Calculated properties

We ran r²SCAN on CuIn31O32 (space group I4mm) and found that its calculated band gap is 0.80 eV.
We ran HSE on Cu2CrS4 (space group P-42m) and found that its calculated band gap is 1.13 eV.
When Mg₂Al₂Po₅ (space group P3̄m1) is calculated with r²SCAN+rVV10 (remark: without spin-orbit coupling), the calculated band gap is 0.12 eV.
In experiments on Sr4Ta2O9 (cubic), the band gap is 4.81 eV (powder). When Sr₄Ta₂O₉ (space group P3̄c1) is calculated with HSE, the calculated band gap is 5.79 eV.
When Bi₄Te₅S (space group R3̄m) is calculated with r²SCAN+rVV10, the calculated band gap is 0.53 eV.
When AgCuHgSiS₄ (space group Pc) (non-spin-polarized) is calculated with r²SCAN+rVV10, the calculated band gap is 0.78 eV.
We ran GGA-PBEsol on Pt3Ge (space group I4/mcm) and found that its calculated band gap is 0.00 eV.
We ran HSE on Gd2Zr2O7 (space group Fd-3m) and found that its calculated band gap is 4.60 eV.
We ran HSE on LiMn₂I₆ (space group C2/m) and found that its calculated band gap is 0.00 eV.
When AsTe7S16 (space group R-3m) is calculated with HSE06+D3, the calculated band gap is 0.00 eV.
When Al₁₀Sn₂O₁₉ (space group Cmc2₁) is calculated with HSE, the calculated band gap is 3.45 eV.
Experimentally, LiZnAs (F-43m) has a band gap of 1.51 eV (300 K, optical absorption edge). When lithium zinc arsenide (space group P4/nmm) is calculated with r²SCAN, the calculated band gap is 1.16 eV.
We ran HSE on Gd7InMo12O48 (space group Cm) and found that its calculated band gap is 5.02 eV.
We ran HSE on La₇Y₂₄InO₄₈ (space group R3̄) and found that its calculated band gap is 5.20 eV.
We ran HSE on PdBe₃Cd₄Sn₈P₁₆ (space group I4̄) and found that its calculated band gap is 0.00 eV.
When ScMoO₄ (space group C2/m) is calculated with r²SCAN0, the calculated band gap is 2.79 eV.
When B19 VPt is calculated with r²SCAN, the calculated band gap is 0.00 eV.
We ran evGW0 on In2AlN3 (space group Cmc21) and found that its calculated band gap is 2.34 eV.
We ran rev-vdW-DF2 on TlScO2 (space group Pmmn) and found that its calculated band gap is 0.64 eV.
When Ir₂Zn₂B (space group Cmcm) is calculated with HSE, the calculated band gap is 0.00 eV.
When Ca₇Ce₈Re₈CuH₄₈ (space group R3m) is calculated with r²SCAN, the calculated band gap is 0.00 eV.
When silver metaborate (space group Cc) is calculated with HSE, the calculated band gap is 2.80 eV.
When Bi₄As₂Se₃ (space group P3̄m1) is calculated with HSE, the calculated band gap is 0.79 eV.
When Tl₂TiO₃ (space group Pnma) is calculated with DD-r²SCANH with spin-orbit coupling, the calculated band gap is 3.34 eV.